Simulation summary

| formula | space group | system | theory | V/N [Å^3/atom] | experimental value |
|---|---|---|---|---|---|
| zinc-blende AlP | F-43m | uniaxial [001] strain of +1.5% | PBE | 21.0 | - |
| AgInTe2 | I-42d | - | PET-MAD-S 1.6 (machine-learned potential) | 34.1 | volume = 33.02 Å³/atom (diffraction) |